First-principles data

DFT-HSE06 run on CsFeO₂ (I4̄2d, #122) finished: atomic volume = 18.6 Å^3/atom
r²SCAN+U run on NaNiF₄ (P312, #149) finished: ΔEf = -2.28 eV atom⁻¹
r²SCAN+U+rVV10 run on MnSiO₃ (R3̄, #148) finished: density ρ = 4.61 g/cm³, decomposition energy ΔEd (compound minus competing phases) = 91 meV/atom; vs expt.: MnSiO3 (rhodonite, P-1): density = 3.752 g/cm³ (X-ray density)
DFT-r2SCAN run on GdRh₂Al₃ (P6/mmm, #191) finished: magnetization M = 1.31 Bohr magnetons per atom
PBE0 run on SrSnN₂ (R3̄m, #166) finished: atomic volume = 14.2 Å^3/atom
DFT-r2SCAN run on SnB₆O₄N₄ (P1, #1) finished: magnetization M = 0.00 Bohr magnetons per atom
r²SCAN+U run on RbFeO₂ (Ima2, #46) finished: largest local moment = 3.67 μ_B, magnetization = 0.00 T, magnetic energy difference ΔE = E_other − EFM (lowest-energy other order) = -338 meV per magnetic atom; vs expt.: RbFeO2 (Pbca): ordered moment = 3.925 μB (for Fe, neutron powder diffraction)
DFT-PBE run on HfCrB4 (Cmmm) finished: atomic volume = 8.9 Å^3/atom
r²SCAN+rVV10 run on Cs₂PtBr₆ (P3̄m1, #164) finished: density ρ = 5.24 g/cm³, decomposition energy ΔEd (compound minus competing phases) = 49 meV/atom, atomisation energy per atom = 3.03 eV atom⁻¹
DFT-HSE06 run on Mg₂ScTaO₆ (R3, #146) finished: ΔEf = -3.12 eV atom⁻¹
HSE06+D3 run on Cu₂PdI₄ (P1̄, #2), non-spin-polarized finished: theoretical lowest direct bandgap = 1.11 eV, density ρ = 6.33 g/cm³
DFT-r2SCAN run on Hf₃WCo₂ (P4/mmm, #123) finished: density ρ = 13.83 g/cm³, decomposition energy ΔEd (compound minus competing phases) = 122 meV/atom, atomisation energy per atom = 6.28 eV atom⁻¹, DOS at the Fermi level = 0.65 per eV per atom